Simulation summary

PBE+D3(BJ) predicts that HfSnS2Se2 (P3m1, #156) has a lattice constant a of 3.702 Å, a cell parameter along the c axis of 12.00 Å, a density of 6.055 g/cm3, an average distance from each atom to its closest neighbor of 2.607 Å, a d_min(Sn–first shell) of 2.598 Å and a first-shell Sn bond distance (max.) of 2.688 Å.

r2SCAN+D3(BJ) predicts that MoSeS (C2/m, #12) (+2% (100) biaxial strain) has a hole conductivity effective mass (directional harmonic mean) of 0.736 m0, a strain energy per atom of 11.40 meV/atom and an average in-plane stress (σxx + σyy)/2 (tensile > 0) of 4.770 GPa.

r²SCAN gives WN (P63mc, #186) an atomic volume of 11.8 Å3/atom. As measured, WN (P-6m2) has a volume of 10.23 Å³/atom (diffraction).

EAM (force field) gives Fe3Ni (Fm-3m, #225) (under 9 GPa) an atomic volume of 11.1 Å3/atom.

WC predicts that a sheet of MoS2 (+2.4% biaxial strain in its plane) has a theoretical minimum direct energy gap of 1.508 eV.

HSE predicts that BaLuO2I (Cmcm, #63) has a theoretical minimum direct energy gap of 4.151 eV.

PET-OMAD-S (machine-learned potential) gives LaPb3 (Pm-3m, #221) (lattice fixed to that of LaSn3) a compression modulus of 77 GPa.

GGA-PBE gives OsPBi (Pmn21, #31) a compression modulus of 130 GPa.

r²SCAN predicts that CdGeNAs (P3m1, #156) (under 3 GPa) has an atomic volume of 18.8 Å3/atom.

PW91 gives Si2GeO6 (C222, #21) (remark: doubtful: it includes the strain energy of another functional's geometry) a formation energy per atom of -2.32 eV per atom.

GGA-PBEsol gives CdInAlO4 (R3m, #160) (-0.5% axial strain in the [0001] direction) (remark: without LO-TO splitting) a highest optical phonon frequency at Γ of 675 1/cm.

MACE-MPA-0 (machine-learned potential) predicts that Co2ZrTi2 (I4/mmm, #139) (remark: doubtful: it relaxed to a cell whose proportions differ from the given one's by over 8%) has a formation energy per atom of -0.07 eV per atom.

GGA-PBEsol predicts that MnFeNi6 (Fm-3m, #225) has a density of states N(E) averaged over approximately EF ± 0.2 eV of 0.795 states/eV per atom, a spin polarization near the Fermi level of -31.46 % and a maximum local spin moment of 3.165 Bohr magnetons.

GGA-PBE gives B2 AuCd an atomic volume of 19.4 Å3/atom. When it is measured, the volume is 18.30 Å³/atom (diffraction).

GGA-PBE predicts that CoRu3Si8 (Pmmm, #47) has a density of states N(E) averaged over approximately EF ± 0.4 eV of 0.408 states/eV per atom.

DFT-LDA gives Ta2Pt2SSe7 (Pm, #6) (+0.75% (001) biaxial strain) a density of states N(E) averaged over approximately EF ± 0.4 eV of 0.368 states/eV per atom.

GGA-PBE gives an isolated sheet of SnSeTe (lattice fixed to that of MoSeTe) a density of states N(E) averaged over approximately EF ± 0.2 eV of 0.540 states/eV per atom.

GFN1-xTB (tight binding) gives ordered In0.75Ga0.25N (P3m1, #156) (+2% (0001) biaxial strain) an atomic volume of 16.5 Å3/atom.

DFT-LDA predicts that CrMn2ScN (P4/mmm) has a formation energy per atom of -0.43 eV per atom.

GGA-PBEsol predicts that Cd2ZnN2 (I4/mmm) (+1.5% uniaxial strain along [110]) has an atomic volume of 14.5 Å3/atom.

PW91 gives BiSbSe3 (P2/m) (remark: doubtful: it includes the strain energy of another functional's geometry) a total energy minus that of the R3m configuration in which 33% of pairs are unlike of -2.764 meV/atom.

GGA-PBEsol predicts that SrAl2TiO6 (P4/mmm, #123) has a hole conductivity effective mass (directional harmonic mean) of 0.620 m0.

DFT-LDA gives baddeleyite-type TiO2 (P21/c, #14) (under 16 GPa) a hole conductivity effective mass (directional harmonic mean) of 1.012 m0. In the lab, TiO2 (anatase, I41/amd) at ambient pressure shows a hole mass of 0.8 m_e.

PET-MAD-S 1.6 (machine-learned potential) gives Sc3Ru2 (P63/m, #176) a G_VRH of 29.22 GPa, a Young's modulus (Voigt–Reuss–Hill average) of 80.07 GPa, a single-crystal elastic constant C11 of 126.9 GPa, a single-crystal elastic constant C12 of 82.77 GPa, a single-crystal elastic constant C13 of 78.49 GPa and a single-crystal elastic constant C33 of 210.8 GPa.

GGA-PBE gives Zn2Hg2S3Se (Pmm2, #25) (+0.8% axial strain in the [100] direction) an atomic volume of 24.3 Å3/atom.

GGA-PBEsol gives Ti3SiO8 (C2/m, #12) ((001) in-plane biaxial strain of +2%, no out-of-plane cell relaxation) an average in-plane stress (σxx + σyy)/2 (tensile > 0) of 10.67 GPa.

MACE-MPA-0 (machine-learned potential) gives Pt2CuAl6 (I4/mmm) (+1.5% biaxial strain in the (001) plane) an atomic volume of 17.2 Å3/atom.

GGA-PBEsol gives GaAl3B2N6 (P3m1) (at 4 GPa) a volumetric strain of -1.757 %.

GGA-PBE gives RhPt (R-3m, #166) (+2.4% [1-100]/[11-20] shear strain) a density of states N(E) averaged over approximately EF ± 0.2 eV of 1.791 states/eV per atom, an average electron speed at the Fermi level of 4.084 10⁵ m/s, a strain energy per atom of 2.433 meV/atom and a τ of 2.279 GPa.

GGA-PBEsol predicts that HfTiV2O8 (C222, #21) (-1% (010) biaxial strain) has an atomic volume of 11.5 Å3/atom.

r²SCAN predicts that CuNi3 (Pm-3m, #221) (under 8 GPa) (remark: doubtful) has a density of states N(E) averaged over approximately EF ± 0.2 eV of 0.859 states/eV per atom and a spin polarization near the Fermi level of -63.54 %.

PET-OMAD-S (machine-learned potential) predicts that Sn3C2Ge (I-4m2) (+2% uniaxial strain along [110], other dimensions held) has a strain energy per atom of 3.411 meV/atom and a σ_uniaxial (tensile > 0) of 2.738 GPa.